Calculated properties

Experiment gives CaTe (Fm-3m) a volume of 31.93 Å³/atom (diffraction). When rocksalt CaTe is calculated with PBEsol, at 300 K with vibrations, on the crystal relaxed again in that, the V/N is 31.7 Å3/atom. Experimentally, TlBr (Pm-3m) has a bulk modulus of 22.47 GPa (CsCl type, single crystal, 293 K, adiabatic, ultrasonic pulse). When CsCl-type TlBr is calculated with BEEF-vdW, the bulk elastic modulus is 16 GPa. Experiment gives Ti2AlC (P63/mmc) a longitudinal speed of sound of 8.59 km/s (polycrystal, resonant ultrasound spectroscopy), a transverse speed of sound of 5400 m/s (211 MAX phase) and a Debye temperature of 741 K (211 MAX phase, from elastic constants). We ran optB86b-vdW on Ti₂AlC MAX phase (P6₃/mmc) and found that its longitudinal sound velocity is 8.57 km s⁻¹, its speed of sound (shear) is 5.36 km s⁻¹ and its Debye temperature θ_D is 733 K. When monoclinic strontium ytterbium niobium oxide Sr₂YbNbO₆ (P2₁/c) is calculated with r²SCAN+D3, the E_f is -3.34 eV per atom. We ran vdW-DF2 on perovskite EuMnO₃ and found that its net magnetic moment μ is 0.60 Bohr magnetons per atom. Experimentally, Mo2N (fcc, Fm-3m) has a Young's modulus of 401 GPa (film, nanoindentation). When beta-Mo₂N is calculated with PBE+U, the G_iso is 91.3 GPa, the isotropic modulus of elasticity E is 218 GPa, the polycrystalline Poisson's ratio ν is 0.191, the c11 is 262 GPa, the c12 is 67.3 GPa and the c13 is 31.0 GPa. Experimentally, Cs3Sb2Cl9 (orthorhombic beta phase, Pnma) has an optical gap of 2.98 eV (UV-vis diffuse reflectance). When α-Cs₃Sb₂Cl₉ (P321) (on the r2SCAN+rVV10 structure) is calculated with G0W0@r²SCAN, the computed smallest direct band-gap energy E_g,dir is 3.99 eV. Experiment gives LiH (Fm-3m) a static permittivity of 12.9. We ran r2SCAN on cubic lithium hydride LiH (Fm-3m) and found that its total (electronic + ionic) dielectric constant is 13.4. Experiment gives ZnSb (Pbca) a bulk modulus of 54.75 GPa (single crystal, 300 K, Hill average of ultrasonic elastic constants). When orthorhombic ZnSb is calculated with r²SCAN+D3, the bulk elastic modulus is 59 GPa. We ran vdW-DF2 on O3-LiVO₂ and found that its spin moment at the V site is 1.34 μ_B. When NaV2O4 (C2/c) is calculated with r²SCAN+rVV10, the E_f is -2.55 eV per atom. When orthorhombic gadolinium scandium sulfide GdScS₃ (Pnma) is calculated with rVV10, the spin moment at the Gd site is 6.88 μ_B. As measured, LiBO2 (P21/c) has a = 5.853, b = 4.346 Å (monoclinic, infinite BO2 chains, single crystal, P2_1/c setting, single-crystal XRD, on the paper's own axes). We ran r²SCAN0 on monoclinic LiBO₂ (P2₁/c) and found that its lattice constant a is 5.791 Å, its b-axis length is 4.329 Å, its lattice parameter c is 6.381 Å and its lattice angle β is 115.13 deg. When ZnSnP2 (I-42d) is measured, the bulk modulus is 69.4 GPa (chalcopyrite, 298 K). When chalcopyrite ZnSnP2 (I-42d) is calculated with r²SCANh, the bulk elastic modulus is 76 GPa. We ran LDA on beta-HfB₂O₅ and found that its V/N is 8.2 Å3/atom. As measured, CrB2 (P6/mmm) has a C33 of 343.3 GPa (single crystal, 300 K, rectangular parallelepiped resonance), a C44 of 143.1 GPa (single crystal, 300 K, rectangular parallelepiped resonance) and a C66 of 233.2 GPa (single crystal, 300 K, rectangular parallelepiped resonance). When AlB2-type CrB2 (P6/mmm) is calculated with revTPSS, the c33 is 451 GPa, the c44 is 182 GPa and the c66 is 251 GPa.